According to SOGGA, TiTaNbAl (space group F-43m, no. 216) (on the lattice of TiTaMoAl) has a frequency of the lowest Γ-point optical mode (negative values denote imaginary frequencies) of 154.6 cm⁻¹.
At the rVV10 level, MoO2I2 (space group C2/c) (at 4 GPa) shows a V/N of 23 Å^3/atom.
According to DFT (r2SCAN), FePtF<sub>6</sub> (space group R-3, no. 148) (on the lattice of CuPtF6) has a magnetization M of 0.5 μB/atom.
At the DFT-PBEsol level, ordered PbSe<sub>0.5</sub>S<sub>1.5</sub> (space group Pm, no. 6) shows a V/N of 27 Å^3/atom.
According to DFT-PBEsol, HfNb3Ru2 (space group P4/mmm) has a DOS within ~0.4 eV of E<sub>F</sub> of 1.046 states/eV per atom, a maximum phonon frequency at Γ (simulation cell) of 219.9 cm⁻¹ and an enthalpy of mixing ΔH<sub>mix</sub> from the P4/mmm end members Hf<sub>2</sub>Ru and Nb<sub>2</sub>Ru of 105.4 meV per atom.
At the DFT (LDA) level, Ta2CrIr (space group P4/mmm) (-3.6% biaxial strain in the (001) plane) shows a DOS within ~0.2 eV of E<sub>F</sub> of 0.646 states/eV per atom, a mean Fermi velocity ⟨v<sub>F</sub>⟩ of 3.697 10⁵ m/s, an E<sub>strain</sub> of 31.15 meV per atom and a ⟨σ<sub>∥</sub>⟩ (tension positive) of -10.27 GPa.
At the MACE-MPA-0+D3(BJ) (machine-learned potential) level, ZnScGaS<sub>3</sub>Te (space group P1, no. 1) shows a V/N of 25 Å^3/atom.
When Zr2Pd (I4/mmm) is measured, the volume is 19.87 Å³/atom (diffraction). According to DFT (r2SCAN), C11b Zr<sub>2</sub>Pd has a V/N of 20 Å^3/atom.
At the DFT-PBEsol level, Sr<sub>2</sub>LaTaO<sub>6</sub> (space group R-3, no. 148) (remark: doubtful) shows a hole effective mass m<sub>h</sub>* harmonically averaged over directions of 3.120 m_0.
At the mBEEF level, Ba<sub>2</sub>Zn<sub>2</sub>SiAl (space group P-6m2, no. 187) shows a DOS within ~0.2 eV of E<sub>F</sub> of 0.470 states/eV per atom.
At the DFT-PBEsol level, AgInRuH6 (space group P312) shows a calculated E<sub>g</sub>^dir of 1.323 eV.
In experiments on MgSnO3 (phase not stated), the optical gap is 3.38 eV (film, direct allowed, spray-deposited from 1:1 Mg:Sn solution, annealed at 500 C, Tauc plot). According to hybrid DFT (HSE06), MgSnO<sub>3</sub> (space group Cmcm, no. 63) has a calculated E<sub>gap</sub> of 3.8 eV.